Experiment gives FeGe (B35-type hexagonal kagome (CoSn type), P6/mmm) an ordered moment of 1.5 μB (single crystal, for Fe, neutron scattering). hexagonal FeGe in P6/mmm (spins alternating (0001) planes) was studied in PBE, where its density of states within about 0.4 eV of the Fermi level equals 0.749 states/eV per atom and its largest spin moment on one atom equals 1.395 μB.